Benchmark for (C6H10N2)Cl2 (P-1)

Volume: calculated: r2SCAN+rVV10 9.56 Å³/atom | lab: 9.82 Å³/atom (100 K, diffraction)